Calculated properties

Compound	Space group	Case	Functional	Remark	Calculated energy band gap [eV]	experiment
MoP	P-6m2	+1.6% uniaxial strain along [0001]	PW91	-	0.00	unstrained MoP (P-6m2): band gap 0 eV (a metal, no gap)
CdO	Fm-3m	at 8 GPa	r2SCAN	doubtful: the gap is so narrow that the bands may be crossed or inverted	0.14	CdO (rocksalt, Fm-3m) at ambient pressure: band gap 0.84 eV (300 K, indirect)